First-principles data

[PET-OMat-S (machine-learned potential)] TaCoNiAl [R-3m], 2 + 2 superlattice: volume = 13 Å³ per atom
[PET-OMat-S (machine-learned potential)] AgAuAl2S4 [P3m1], 1 + 1 superlattice: volume = 19 Å³ per atom
[PET-OMat-S (machine-learned potential)] Zr2CdC [Cmcm]: volume = 18 Å³ per atom
[EAM (force field)] FePdNi4 [P-3m1], 1 + 1 superlattice: volume = 12 Å³ per atom
[SevenNet-l3i5 (machine-learned potential)] PdPtTe2 [P-3m1], 3 + 3 superlattice: volume = 22 Å³ per atom
[GGA-PBEsol] Sr2CuBi [Fm-3m]: volume = 30 Å³ per atom
[PET-OMAD-S (machine-learned potential)] ordered CsBa0.5Sr0.5Sb [Pccm], 1 + 1 superlattice: volume = 48 Å³ per atom
[GGA-PBEsol] Ti2Ta2Ru2Co3Ni3 [R3m], 1 + 1 superlattice: volume = 13 Å³ per atom
[GGA-PBEsol] β-cristobalite-type GeO2 [I-42d] (remark: doubtful: two programs disagree under PBEsol): volume = 16 Å³ per atom; vs expt.: GeO2 (P42/mnm): volume 9.26 Å³/atom (diffraction)
[r²SCAN] K2Au4AsP [Pc], 2 + 2 superlattice: volume = 31 Å³ per atom
[SevenNet-l3i5 (machine-learned potential)] NbCrB3 [C2/m], 2 + 2 superlattice: volume = 9 Å³ per atom
[PET-MAD-S 1.6 (machine-learned potential)] ordered Ti0.5Zr0.5TaGe [I4mm]: volume = 18 Å³ per atom